Y(SO4)(OH) (P21/c): theory against experiment

Volume. In the lab it is 11.06 Å³/atom (293 K, diffraction). Calculations give 11.06 Å³/atom with r2SCAN.